First-principles data

## rhombohedral Fe3Ni in No. 166
PBEsol results
net spin moment: 2.05 Bohr magnetons per atom

## D022 VPt3 in I4/mmm, -1.2% biaxial strain in the (001) plane
SevenNet-0 (machine-learned potential) results
average volume per atom: 14.9 Å^3/atom
measured: unstrained VPt3 (I4/mmm): volume = 14.58 Å³/atom (diffraction)